With DFT-LDA, we obtain for tetragonal potassium magnesium yttrium nitride (KMgYN2) (P-4m2, #115) a V/N of 20.6 A^3/atom.
With PET-MAD-S 1.6 (machine-learned potential), we obtain for trigonal cadmium zinc telluride (CdZn2Te3) (P3m1, #156) (uniaxially strained by +2% along [1-100]) a V/N of 30.9 A^3/atom.
Calculations on alpha-PbO2-type tin dioxide with PET-MAD-S 1.6 (machine-learned potential) yield a V/N of 11.9 A^3/atom. In experiments on SnO2 (P42/mnm), the volume is 11.92 Å³/atom (diffraction).
Calculations on cubic cesium cadmium chloride (biaxially strained by +1.5% in the (001) plane) with DFT (PBE) yield a V/N of 30.8 A^3/atom. When unstrained CsCdCl3 (Pm-3m) is measured, the volume is 28.12 Å³/atom (diffraction).